| Crystal | Symmetry | Functional | E_form [eV/atom] | observed |
|---|---|---|---|---|
| Y4Rh7As6 | Im-3m | r²SCAN | -1.10 | - |
| CrB-type TaB | - | r²SCAN | -0.89 | - |
| HfZr2TiPt4 | Pm | r²SCAN | -1.14 | - |
| cubic Pb₃CaS₄ | Pm3̄m | r²SCAN | -1.10 | - |
| orthorhombic W₅O₁₂F₂ | Cmmm | r²SCAN | -2.22 | - |
| trigonal Ba₂Na₃N | P3̄m1 | r²SCAN | -0.29 | - |
| rhombohedral VNbO₂ | R3̄m | r²SCAN | -2.19 | - |
| rhombohedral BiCu₃PdCa | R3m | r²SCAN | -0.27 | - |
| hexagonal Si₂CN₄ | P6₃/m | r2SCAN+rVV10 | -0.59 | - |
| tetragonal NbB₂ | I4₁/amd | r²SCAN | -0.74 | NbB2 (P6/mmm): formation enthalpy -251 kJ/mol |
| trigonal ZrTeSe | P3m1 | r2SCAN+D4 | -1.32 | - |
| rhombohedral Sn₂CuLiTeSe₂ | R3m | HSE06 | -0.51 | - |
| tetragonal InCu₂La₂ | P4/mbm | r²SCAN | -0.37 | - |
| orthorhombic ZnIrZrCa₇ | Cmcm | r²SCAN | -0.23 | - |
| Ag7TlSe | P4/nmm | r2SCAN+rVV10 | -0.09 | - |
| trigonal Pd₅NiMg₆ | P3̄m1 | r²SCAN | -0.60 | - |
| triclinic ordered Hf₀.₈₇₅Ti₀.₁₂₅O₂ | P1 | r²SCAN | -3.70 | - |
| tetragonal Al₃AgSr | I4mm | r²SCAN | -0.30 | - |
| hexagonal PdRb₄ | P6₃/m | r2SCAN+rVV10 | 0.12 | - |
| orthorhombic Ta₂ScC₃ | Immm | r²SCAN | -0.83 | - |
| orthorhombic IrSbSe | Pmn2₁ | r²SCAN | -0.53 | - |
| triclinic Mg₄P₆N₁₂Te | P1 | r²SCAN | -0.81 | - |
| spinel In₂MnO₄ | - | r2SCAN+U | -1.95 | - |
| orthorhombic AlCdCsSb₂ | Pnma | HSE06+D3 | -0.35 | - |
| rhombohedral SnPbO₃ | R3c | r2SCAN+rVV10 | -1.65 | - |
| monoclinic ZnCa₂As₂ | Pm | r²SCAN | -1.14 | - |
| trigonal ZnCdHg | P3m1 | r2SCAN+rVV10 | 0.09 | - |
| orthorhombic BeTm₂B₃C₂ | Pmc2₁ | r²SCAN | -0.56 | - |
| wurtzite-derived BeCN₂ | - | HSE06 | -0.44 | - |
| rhombohedral Sc₂B₂Se | R3̄m | r²SCAN | -1.14 | - |
| monoclinic Sn₂Nb₃Ta₂Ti | C2 | r²SCAN | -0.18 | - |
| AgBSe2 | Pna21 | r²SCAN | -0.11 | - |